Within HSE, LiO2 (P21/c) is found to have an a-axis lattice constant of 4.538 Å, a unit-cell edge length b of 4.758 Å, a lattice constant c of 6.601 Å, a crystal density of 2.166 g/cm^3, a mean nearest-neighbor separation of 1.521 Å and an interaxial angle β in the conventional cell of 123.1 degrees. Within r²SCAN, Ba4RhAsBrCl (P2/m, #10) is found to have an a-axis lattice constant of 8.010 Å, a unit-cell edge length b of 4.638 Å, a lattice constant c of 8.196 Å, a crystal density of 4.861 g/cm^3, a mean nearest-neighbor separation of 3.190 Å and an interaxial angle β in the conventional cell of 109.0 degrees. TaPd2Al (P4/mmm, #123) (+1% biaxial strain parallel to (001)) was studied in r²SCAN, where its a-axis lattice constant equals 2.915 Å, its lattice constant c equals 7.140 Å, its crystal density equals 11.52 g/cm^3, its mean nearest-neighbor separation equals 2.664 Å, its distance from aluminum to the closest atom in its first coordination shell equals 2.598 Å and its distance from aluminum to the furthest atom in its first coordination sphere equals 2.915 Å. Within r2SCAN+D3(BJ), HfSSe (P3m1, #156) (-1.6% biaxial strain parallel to (0001)) is found to have an a-axis lattice constant of 3.631 Å, a lattice constant c of 18.25 Å, a crystal density of 6.919 g/cm^3, a mean nearest-neighbor separation of 2.584 Å, a distance from selenium to the closest atom in its first coordination shell of 2.641 Å and a distance from selenium to the furthest atom in its first coordination sphere of 2.654 Å. Within HSE, MgZrIrIn (F-43m) is found to have an a-axis lattice constant of 4.651 Å, a unit-cell edge length b of 4.651 Å, a lattice constant c of 6.578 Å, a crystal density of 9.862 g/cm^3, a mean nearest-neighbor separation of 2.848 Å and an average distance from Zr to its 8 nearest neighbors of 2.848 Å. Within GGA-PBEsol, LiPF6 (Fm-3m) is found to have an a-axis lattice constant of 7.289 Å, a crystal density of 2.605 g/cm^3 and a mean nearest-neighbor separation of 1.673 Å. Measurements on LiPF6 (R-3) find a density of 2.84 g/cm³. Within r²SCAN, TaMoGe2Si2 (Amm2, #38) is found to have an a-axis lattice constant of 4.661 Å, a unit-cell edge length b of 4.669 Å, a lattice constant c of 8.136 Å, a crystal density of 8.972 g/cm^3 and a mean nearest-neighbor separation of 2.674 Å. BeCd3Te4 (P3m1) was studied in r²SCAN, where its a-axis lattice constant equals 4.459 Å, its lattice constant c equals 14.90 Å, its crystal density equals 5.545 g/cm^3 and its mean nearest-neighbor separation equals 2.695 Å. Within r²SCAN, ordered Sn0.5Ge0.25Si0.25 (Pmm2, #25) (1 GPa) is found to have an a-axis lattice constant of 4.218 Å, a unit-cell edge length b of 4.272 Å, a lattice constant c of 6.082 Å, a crystal density of 5.124 g/cm^3, a mean nearest-neighbor separation of 2.543 Å and a distance from silicon to the closest atom in its first coordination shell of 2.475 Å. Within r²SCAN, Sr2PAt (R-3m, #166) is found to have an a-axis lattice constant of 4.558 Å, a lattice constant c of 24.04 Å, a crystal density of 4.794 g/cm^3, a mean nearest-neighbor separation of 3.183 Å and an average distance from Sr to its 3 nearest neighbors of 3.035 Å. MgZr2Rh (P4mm, #99) (6 GPa) was studied in r²SCAN, where its a-axis lattice constant equals 3.206 Å, its lattice constant c equals 7.238 Å, its crystal density equals 6.910 g/cm^3, its mean nearest-neighbor separation equals 2.812 Å, its distance from rhodium to the furthest atom in its first coordination sphere equals 2.727 Å and its dilatation ΔV/V equals -5.438 %. Within GGA-PBEsol, SrSnZnSb2 (Cmc21, #36) (remark: doubtful: the k-mesh, or the interpolation on it, may be too coarse) is found to have an a-axis lattice constant of 4.846 Å, a unit-cell edge length b of 16.61 Å and a lattice constant c of 6.977 Å. YInSc2Te2 (P4mm, #99) was studied in r²SCAN, where its a-axis lattice constant equals 4.420 Å, its lattice constant c equals 8.143 Å, its crystal density equals 5.730 g/cm^3, its mean nearest-neighbor separation equals 3.037 Å and its average distance from Y to its 5 nearest neighbors equals 3.270 Å. Within r2SCAN+D3(BJ), In2GaTeSe2 (P3m1, #156) (uniaxial strain ε = -0.8% along [11-20]) is found to have an a-axis lattice constant of 4.036 Å, a lattice constant c of 25.39 Å, a crystal density of 5.451 g/cm^3, a mean nearest-neighbor separation of 2.629 Å, a distance from indium to the closest atom in its first coordination shell of 2.597 Å and a distance from indium to the furthest atom in its first coordination sphere of 2.787 Å. L12 TiPd3 (Pm-3m, #221) was studied in r²SCAN, where its a-axis lattice constant equals 3.893 Å, its crystal density equals 10.33 g/cm^3, its mean nearest-neighbor separation equals 2.753 Å, its distance from titanium to the closest atom in its first coordination shell equals 2.753 Å and its distance from titanium to the furthest atom in its first coordination sphere equals 2.753 Å. In experiments on it, a = 3.82 Å (diffraction). Within r²SCAN, RbAgO2 (Cmcm, #63) is found to have an a-axis lattice constant of 4.585 Å, a unit-cell edge length b of 12.43 Å, a lattice constant c of 5.942 Å, a crystal density of 4.419 g/cm^3, a mean nearest-neighbor separation of 2.201 Å and an average distance from Rb to its 6 nearest neighbors of 2.907 Å. Within r²SCAN, Cu3Au-type PdCu3 (1.5 GPa) is found to have an a-axis lattice constant of 3.661 Å, a crystal density of 10.05 g/cm^3, a mean nearest-neighbor separation of 2.589 Å, a distance from copper to the closest atom in its first coordination shell of 2.589 Å, a distance from copper to the furthest atom in its first coordination sphere of 2.589 Å and a dilatation ΔV/V of -0.868 %. Measurements on PdCu3 (α', ordered Cu3Au type, Pm-3m) at ambient pressure find a = 3.662 Å. Cd5HgSe4Te2 (P3m1, #156) was studied in r²SCAN, where its a-axis lattice constant equals 4.444 Å, its lattice constant c equals 21.77 Å, its crystal density equals 5.948 g/cm^3, its mean nearest-neighbor separation equals 2.687 Å, its distance from cadmium to the closest atom in its first coordination shell equals 2.655 Å and its distance from cadmium to the furthest atom in its first coordination sphere equals 2.839 Å. alpha-Zn2V2O7 (uniaxial strain ε = -0.5% along [001]) was studied in r²SCAN, where its a-axis lattice constant equals 7.470 Å, its unit-cell edge length b equals 8.281 Å, its lattice constant c equals 10.05 Å, its crystal density equals 3.958 g/cm^3, its mean nearest-neighbor separation equals 1.740 Å and its distance from zinc to the closest atom in its first coordination shell equals 1.941 Å. Experiment gives Zn2V2O7 (alpha, monoclinic, C2/c) a = 7.428, b = 8.329, c = 10.089 Å (300 K, powder XRD, on the paper's own axes). Within r²SCAN, Ag3NbS2TeSe (Cm, #8) (+1% biaxial strain parallel to (001)) is found to have an a-axis lattice constant of 8.498 Å, a unit-cell edge length b of 9.128 Å, a lattice constant c of 6.141 Å, a crystal density of 4.798 g/cm^3, a mean nearest-neighbor separation of 2.474 Å and a distance from tellurium to the closest atom in its first coordination shell of 2.735 Å. SrSiO3 (Pm-3m) was studied in r²SCAN, where its a-axis lattice constant equals 3.658 Å, its crystal density equals 5.555 g/cm^3, its mean nearest-neighbor separation equals 1.980 Å, its distance from strontium to the closest atom in its first coordination shell equals 2.586 Å and its distance from strontium to the furthest atom in its first coordination sphere equals 2.586 Å. Experimentally, SrSiO3 (monoclinic, C2/c) has a density of 3.65 g/cm³. CdS (Cmc21, #36) was studied in GGA-PBEsol, where its a-axis lattice constant equals 4.133 Å, its unit-cell edge length b equals 7.157 Å, its lattice constant c equals 6.725 Å, its crystal density equals 4.824 g/cm^3, its mean nearest-neighbor separation equals 2.526 Å and its average distance from S to its 4 nearest neighbors equals 2.528 Å. When CdS (hexagonal, P63mc) is measured, the density is 4.824 g/cm³ (single crystal, 298 K). InAl3N4 (P3m1) (at 8 GPa) was studied in r²SCAN, where its a-axis lattice constant equals 3.160 Å, its lattice constant c equals 10.34 Å, its crystal density equals 4.678 g/cm^3, its mean nearest-neighbor separation equals 1.886 Å, its distance from nitrogen to the closest atom in its first coordination shell equals 1.843 Å and its distance from nitrogen to the furthest atom in its first coordination sphere equals 2.047 Å. L12 TiCo3 (-2.4% biaxial strain parallel to (111)) was studied in r²SCAN (remark: doubtful), where its a-axis lattice constant equals 3.546 Å, its crystal density equals 8.378 g/cm^3, its mean nearest-neighbor separation equals 2.475 Å, its distance from titanium to the closest atom in its first coordination shell equals 2.475 Å, its distance from titanium to the furthest atom in its first coordination sphere equals 2.539 Å and its ε_⊥ (normal to the (111) plane) equals 1.363 %. When unstrained TiCo3 (Pm-3m) is measured, a = 3.571 Å (diffraction). Within GGA-PBEsol, In7As2Sb5 (R3m) (+0.75% uniaxial strain along [11-20]) is found to have an a-axis lattice constant of 4.525 Å, a lattice constant c of 77.42 Å, a crystal density of 5.639 g/cm^3, a mean nearest-neighbor separation of 2.741 Å, a distance from antimony to the closest atom in its first coordination shell of 2.797 Å and a distance from antimony to the furthest atom in its first coordination sphere of 2.835 Å. LaAgMo2O8 (I-4, #82) (+3% biaxial strain parallel to (001)) was studied in r²SCAN, where its a-axis lattice constant equals 5.533 Å, its lattice constant c equals 11.27 Å, its crystal density equals 5.456 g/cm^3, its mean nearest-neighbor separation equals 1.898 Å, its distance from oxygen to the closest atom in its first coordination shell equals 1.777 Å and its distance from oxygen to the furthest atom in its first coordination sphere equals 1.782 Å. Within r²SCAN, SrTa2S5O (Cm, #8) is found to have an a-axis lattice constant of 6.270 Å, a unit-cell edge length b of 10.26 Å, a lattice constant c of 6.288 Å, a crystal density of 5.161 g/cm^3, a mean nearest-neighbor separation of 2.284 Å and an interaxial angle β in the conventional cell of 94.99 degrees. Within r²SCAN, AgSbTe (C2/c) (remark: doubtful: two programs disagree under PBEsol) is found to have an a-axis lattice constant of 12.04 Å, a unit-cell edge length b of 4.728 Å, a lattice constant c of 12.78 Å and an Ag-site bond length averaged over the 6 nearest neighbours of 2.987 Å. SnSeTe (P-3m1, #164) (+1.5% biaxial strain parallel to (0001)) was studied in rVV10, where its a-axis lattice constant equals 4.310 Å, its lattice constant c equals 11.00 Å, its crystal density equals 6.103 g/cm^3, its mean nearest-neighbor separation equals 3.003 Å, its distance from selenium to the closest atom in its first coordination shell equals 2.943 Å and its distance from selenium to the furthest atom in its first coordination sphere equals 3.284 Å. Within r²SCAN, 4H-SiC (2.5 GPa) is found to have an a-axis lattice constant of 3.066 Å, a lattice constant c of 10.04 Å, a crystal density of 3.260 g/cm^3, a mean nearest-neighbor separation of 1.877 Å, a distance from silicon to the closest atom in its first coordination shell of 1.876 Å and a distance from silicon to the furthest atom in its first coordination sphere of 1.887 Å. Experiment gives SiC (4-layer polytype, P63mc) at ambient pressure a density of 3.2 g/cm³ (ceramic, sintered, mixed 4H/6H, powder with 1.69 wt% O). Experiment gives SiC (4H, P63mc) at ambient pressure a = 3.073, c = 10.115 Å. Sn3Ge3Se3STe2 (Cm) was studied in GGA-PBEsol (remark: doubtful: the cells may differ in a second way, such as a distortion that only some of them made, so their differences needn't come from the stated change), where its a-axis lattice constant equals 18.25 Å and its interaxial angle β in the conventional cell equals 104.3 degrees. Cd4SnSe5 (I4/mmm, #139) (uniaxial strain ε = +2% along [110]) was studied in r²SCAN, where its a-axis lattice constant equals 4.096 Å, its lattice constant c equals 28.61 Å, its crystal density equals 6.667 g/cm^3, its mean nearest-neighbor separation equals 2.817 Å, its distance from tin to the closest atom in its first coordination shell equals 2.859 Å and its distance from tin to the furthest atom in its first coordination sphere equals 2.933 Å.